DFT results

Q: What does DFT-PBEsol give for Ni<sub>5</sub>Ge<sub>3</sub> in C2/c (uniaxially strained by -2% along [001])?
A: The average volume per atom is 12 Å³ per atom.

Q: What does PET-OMat-S (machine-learned potential) give for MoSeO<sub>4</sub> in Cmmm (remark: not the ground state)?
A: The average volume per atom is 12 Å³ per atom.

Task: estimate the DFT-PBEsol result for rock-salt calcium monosulfide in Fm-3m.
Answer: average volume per atom 22 Å³ per atom
In experiments on it, the volume is 23.03 Å³/atom (diffraction).

Task: estimate the rev-vdW-DF2 result for SnCaCs<sub>2</sub>Br<sub>6</sub> in P4/mmm.
Answer: average volume per atom 39 Å³ per atom

Task: estimate the DFT-r2SCAN result for CaNaBO<sub>3</sub> in C2/c.
Answer: average volume per atom 12 Å³ per atom

Q: What does MACE-MPA-0 (machine-learned potential) give for potassium metatantalate in Pm-3m (+1.6% (111) biaxial strain)?
A: The average volume per atom is 13 Å³ per atom.
In the lab, unstrained KTaO3 (Pm-3m) shows a volume of 12.69 Å³/atom (298 K, diffraction).

Q: What does PET-MAD-S 1.6 (machine-learned potential) give for VTi<sub>3</sub>C<sub>2</sub>N<sub>2</sub> in Cm (-3.6% (001) biaxial strain)?
A: The average volume per atom is 9 Å³ per atom.

Task: estimate the PBE+D3 result for In<sub>2</sub>AsSb in P-4m2.
Answer: average volume per atom 32 Å³ per atom

Q: What does DFT-PBE give for Al<sub>2</sub>YLaO<sub>6</sub> in P4/mmm?
A: The average volume per atom is 11 Å³ per atom.

Task: estimate the DFT-PBEsol result for HfZr2SiN2 in Amm2.
Answer: average volume per atom 17 Å³ per atom

Task: estimate the DFT-PBEsol result for Ni3O2 in R-3m.
Answer: average volume per atom 11 Å³ per atom

Task: estimate the TPSS result for InBSb<sub>2</sub> in R3m.
Answer: average volume per atom 26 Å³ per atom

Q: What does DFT-r2SCAN give for ZrZn<sub>3</sub>Cs<sub>2</sub>F<sub>12</sub> in R-3m (+3.6% (0001) biaxial strain)?
A: The average volume per atom is 18 Å³ per atom.

Q: What does DFT-PBEsol give for Nb<sub>2</sub>Ti<sub>3</sub>N<sub>5</sub> in Immm (-1% (001) biaxial strain)?
A: The average volume per atom is 10 Å³ per atom.

Q: What does DFT-r2SCAN give for MgCdC<sub>2</sub>S<sub>6</sub> in R-3?
A: The average volume per atom is 19 Å³ per atom.

Task: estimate the PET-OMat-S (machine-learned potential) result for Ni<sub>6</sub>FeMn in P4/mmm (-3.6% (001) biaxial strain).
Answer: average volume per atom 11 Å³ per atom